Computed values

* monoclinic AuGaI₄ in No. 13: G0W0@r2SCAN, before the exciton computed band gap by G0W0, before the exciton 3.40 eV
* orthorhombic Co₃Sn₂ in No. 62: DFT-r2SCAN largest atomic moment 1.63 μB, magnetisation 0.64 T, size of the spin polarisation at Fermi level 52 %, lead of parallel spins over the best other order 4 meV per magnetic atom
* hexagonal Ta₂MnFe₃ (101̄0) surface in No. 194: DFT-r2SCAN surface energy 2.95 J/m2
* Hf3Se4 in P63/m: DFT-r2SCAN shear modulus 39 GPa, Young's modulus 99 GPa
* cubic Cs₂NaSb in No. 225: r2SCAN+rVV10 density 3.74 g/cm³, energy above competing phases 274 meV/atom, cohesive energy 1.67 eV/atom
* orthorhombic LaNiSi₂ in No. 63: DFT-r2SCAN net moment 0.00 μB/atom
* monoclinic SeS₇ in No. 15: r2SCAN+rVV10 energy of formation 0.01 eV/atom
* orthorhombic HfFeSb in No. 62: DFT-r2SCAN bulk modulus 123 GPa
* orthorhombic Ba₃ZnO₄ (010) surface in No. 62: DFT-r2SCAN surface energy 0.52 J/m2
* Mg4HgS5 in R3m: GW (G0W0@r2SCAN) computed band gap 2.69 eV
* monoclinic potassium bismuth double tungstate in No. 15: DFT-r2SCAN volume 13.8 Å³/atom
* rhombohedral TiRu₅Si₄ in No. 166: DFT-r2SCAN density 8.70 g/cm³, cohesive energy 6.25 eV/atom, states at Fermi level 0.079 per eV per atom
* monoclinic BaMg₂Si₂O₇ in No. 15: DFT-r2SCAN shear modulus 43 GPa, Young's modulus 106 GPa
* wurtz-stannite Ag₂CdSiS₄: r2SCAN+rVV10 computed least direct gap 1.50 eV; vs lab value: band gap = 2.56 eV (powder, diffuse reflectance)
* tetragonal Mn₄Co₅Ga in No. 123: DFT-r2SCAN energy of formation -0.14 eV/atom
* rhombohedral ordered K₀.₂Na₀.₈Cl in No. 166: r2SCAN+rVV10 bulk modulus 27 GPa